Calculated properties

HSE12s predicts that a substitutional Bi impurity at the Si site (6-fold site) in Pt₂Si₃ (space group No. 194) (dopant: Bi, 2.38%) has a density of states within about 0.4 eV of the Fermi level of 0.223 states/eV per atom. SevenNet-0 (machine-learned potential) predicts that a substitutional Tl impurity at the Mg site in Mg₂Pt (space group No. 140) (substitution level 1/16) has a substitution energy of 0.95 eV. DFT-r2SCAN gives a substitutional Cd impurity at the Li site in EuGeLi₂S₄ (space group No. 121) (substitution level 1/8) a calculated widest gap near the Fermi level of 0.215 eV and a calculated gap between filled and empty levels of 0.000 eV. Experiment gives undoped EuGeLi2S4 (I-42m) a band gap of 2.54 eV. vdW-DF-C09 predicts that Pd2Au3CuSn6 (space group C2/m) has a density of states within about 0.4 eV of the Fermi level of 0.360 states/eV per atom. DFT-r2SCAN gives CsTl2NbTe4 (space group I-42m) a formation energy of -0.64 eV/atom. DFT-r2SCAN predicts that a neutral Rh vacancy in RhPtAl2 (space group Cmmm) (32-atom cell, from the pure elements) has a formation energy of 2.27 eV. DFT-PBEsol gives a substitutional vanadium impurity at the Mo site in a sheet of Cu₂MoSe₄ (substitution level 1/4) a work function of 5.39 eV. MACE-MPA-0 (machine-learned potential) gives neutral interstitial Cu in As₂S₄Sr (space group No. 1) (35-site supercell, all Δμ = 0 relative to the elemental phases) a formation energy of -0.15 eV. DFT-HSE06 gives the (112̄0) facet of Mg₆Pd₂Zn (space group No. 164) (9.2 Å thick film) a calculated band gap of 0.00 eV. DFT-r2SCAN predicts that N substituting for C (site 2 of 3) in TiTa2V3C3 (space group P3m1) (8.33% N) has a density of states within about 0.4 eV of the Fermi level of 0.538 states/eV per atom. PET-OMat-S (machine-learned potential) gives the (100) facet of Pb₂SeTe (space group No. 59) (4.4 Å thick film) a surface energy of 0.16 J/m2. HISS predicts that the (100) surface of CaTiN2 (space group Pmmn) (9.0 Å film) has a calculated smallest direct gap of 3.229 eV. DFT-r2SCAN gives a neutral O vacancy (site 2 of 3) in Ba3Mn2CoO9 (space group R3m) (30-atom cell) a mean outward shift of the defect site's first shell of neighbours of 0.086 Å and a largest shift of a host atom of 0.217 Å. DFT-HSE06 predicts that the (110) facet of AgMgPdY (space group No. 216) (16.8 Å thick film) has a calculated band gap of 0.00 eV. AM05 gives Br₄CsH₂K (space group No. 97) (remark: doubtful) a hole mass (harmonic mean over directions) of 1.264 m_e. DFT-HSE06 predicts that the (100) facet of EuGe₂Rh₂ (space group No. 139) (4.1 Å thick film) (remark: doubtful) has a density of states within about 0.2 eV of the Fermi level of 0.401 states/eV per atom. PET-OMat-S (machine-learned potential) predicts that a substitutional Ga impurity at the Pt site in fluorite-type PtSn₂ (substitution level 1/8) has a substitution energy of 1.71 eV. MACE-MPA-0 (machine-learned potential) gives a neutral As vacancy defect (site 2 of 4) in Al₂As₄Ga₅Sb₃ (space group No. 1) (42-site supercell, all Δμ = 0 relative to the elemental phases) a formation energy of 2.59 eV. DFT-PBEsol predicts that the (100) surface of CaWO4 (space group I41/amd) (11.0 Å film) has an ionization potential of 7.58 eV. DFT-HSE06 predicts that a neutral S vacancy defect in Ag₂RaS₄Sn (space group No. 23) (32-site supercell, all Δμ = 0 relative to the elemental phases) (remark: doubtful: it includes the strain energy of another functional's geometry) has a formation energy of 1.63 eV. vdW-DF2 predicts that Bi substituting for Sn (site 1 of 3) in Sn3Ge5 (space group Pmm2) (1 in 12) has a density of states within about 0.4 eV of the Fermi level of 0.171 states/eV per atom. vdW-DF predicts that the (101̄1) facet of Ir₄Ni (space group No. 166) (9.3 Å thick film) has a density of states within about 0.2 eV of the Fermi level of 1.438 states/eV per atom. MS1 predicts that the (110) facet of half-Heusler BiCePt (9.6 Å thick film) has a magnetic moment of 0.33 μB/atom. HISS predicts that the (110) facet of Al₃Fe₂Ru (space group No. 123) (4.1 Å thick film) (remark: doubtful: the cells may be in different spin or electronic states, so their differences needn't come from the stated change) has a magnetic moment of 0.93 μB/atom.